Simulation summary

| Formula | Symmetry | System | Functional | Remark | Result | expt. |
|---|---|---|---|---|---|---|
| trigonal Ag₇Ga₂ | P-3m1 | +2% strain along [0001], no Poisson relaxation | r2SCAN meta-GGA | doubtful | strain energy per atom 2.799 meV/atom | - |
| hexagonal CrWPt₆ | P-6m2 | - | DFT (PBEsol) | - | ΘD (elastic) 302.1 K | - |
| monoclinic ordered VS₀.₅Te₀.₇₅Se₀.₇₅ | Pm | - | rVV10 | - | net spin moment 0.28 μB/atom | - |
| cubic Cs₂LiRhF₆ | Fm-3m | - | SG4 | without LO-TO splitting | highest optical phonon frequency at Γ 482 cm-1 | - |
| monoclinic In₃Al₃As₄Sb₂ | Cm | - | DFT (PBEsol) | - | formation enthalpy -0.20 eV atom⁻¹ | - |
| rhombohedral Mg₂Ir₃Ga | R-3m | - | AM05 | doubtful: it includes the strain energy of another functional's geometry | formation enthalpy -0.26 eV atom⁻¹ | - |
| orthorhombic La₄MnPdN₄ | Cmmm | - | HSE06 hybrid DFT | - | calculated bandgap energy 0.00 eV | - |
| triclinic C₁₈H₁₆N₂O₄ | P-1 | biaxially strained by -3% in the (100) plane | rVV10 | - | volume per atom 9.1 Å³ per atom | unstrained C18H16N2O4 (P-1): volume = 9.92 Å³/atom (293 K, diffraction) |
| orthorhombic TaV₃Pd₄ | Fmm2 | - | r2SCAN meta-GGA | doubtful: a reported test of magnetic order or of stability may not show what is said of it | lattice parameter a 6.105 Å; b-axis lattice constant 6.447 Å | - |
| tetragonal Rb₂SeCl₄Br₂ | I4/mmm | constrained to the Rb₂SCl₄Br₂ lattice | DFT (PBEsol) | - | CBM effective mass 0.41 m₀ | - |
| LiTbNiSn | F-43m | - | PET-OMat-S (machine-learned potential) | - | formation enthalpy -0.60 eV atom⁻¹ | - |
| tetragonal BaSrPb | P4/nmm | - | DFT (PBEsol) | without LO-TO splitting | highest optical phonon frequency at Γ 131 cm-1 | - |